Calculated properties

rock-salt SrS (space group Fm-3m), (001) surface, 11.8 Å film / DFT-LDA / computed band gap 2.24 eV; vs measured: bulk SrS (Fm-3m): band gap 4.32 eV (an indirect gap, at an unstated temperature)